Calculated properties

Task: estimate the DFT-HSE06 result for In5GaP4Sb2 [C222] (ε_[010] = +0.5%, uniaxial).
Answer: lattice constant a 6.027 angstrom, lattice parameter b 18.22 angstrom, lattice parameter c 6.027 angstrom, calculated density 5.075 g/cm3, average nearest-neighbour interatomic distance 2.550 angstrom and distance from indium to the closest atom in its first coordination shell 2.575 angstrom

Task: estimate the DFT-r2SCAN result for BaCaSn [P-1].
Answer: lattice constant a 4.103 angstrom, lattice parameter c 7.794 angstrom, calculated density 4.084 g/cm3, average nearest-neighbour interatomic distance 3.320 angstrom and average distance d_avg from Sn to the 11 nearest atoms 3.542 angstrom

Q: What does DFT-r2SCAN give for TiGeSi2O8 [Immm]?
A: The lattice constant a is 5.583 angstrom, the lattice parameter b is 6.119 angstrom, the lattice parameter c is 6.195 angstrom, the calculated density is 4.781 g/cm3, the average nearest-neighbour interatomic distance is 1.811 angstrom and the distance from germanium to the closest atom in its first coordination shell is 1.862 angstrom.

Task: estimate the DFT-r2SCAN result for InB3Sb4 [Cm].
Answer: lattice constant a 13.09 angstrom, lattice parameter b 3.889 angstrom, lattice parameter c 6.952 angstrom, calculated density 6.030 g/cm3, average nearest-neighbour interatomic distance 2.344 angstrom and conventional-cell β 99.35 degrees

Q: What does DFT-r2SCAN give for MgTlSb [P4/nmm]?
A: The lattice constant a is 4.860 angstrom, the calculated density is 6.525 g/cm3 and the average nearest-neighbour interatomic distance is 3.045 angstrom.

In the lab, unstrained Ga2Se2Te (I41md) shows a = 7.261, c = 10.72 Å (diffraction).
Task: estimate the DFT-r2SCAN result for Ga2Se2Te [I41md] (ε_[001] = -1%, uniaxial).
Answer: lattice constant a 7.354 angstrom, lattice parameter c 10.71 angstrom, calculated density 4.871 g/cm3, average nearest-neighbour interatomic distance 2.450 angstrom, distance from selenium to the closest atom in its first coordination shell 2.419 angstrom and longest Se–X distance (X = first-shell neighbor) 2.473 angstrom

Task: estimate the DFT-r2SCAN result for GaAlN2 [R-3m] (at 4.5 GPa).
Answer: lattice constant a 2.905 angstrom, lattice parameter c 14.24 angstrom, calculated density 5.967 g/cm3, average nearest-neighbour interatomic distance 2.040 angstrom, distance from nitrogen to the closest atom in its first coordination shell 2.026 angstrom and longest N–X distance (X = first-shell neighbor) 2.085 angstrom

Q: What does DFT-r2SCAN give for NbPd2 [Immm] (P = 2 GPa)?
A: The lattice constant a is 2.816 angstrom, the lattice parameter b is 3.920 angstrom, the lattice parameter c is 8.387 angstrom, the calculated density is 10.97 g/cm3, the average nearest-neighbour interatomic distance is 2.788 angstrom and the distance from palladium to the closest atom in its first coordination shell is 2.788 angstrom.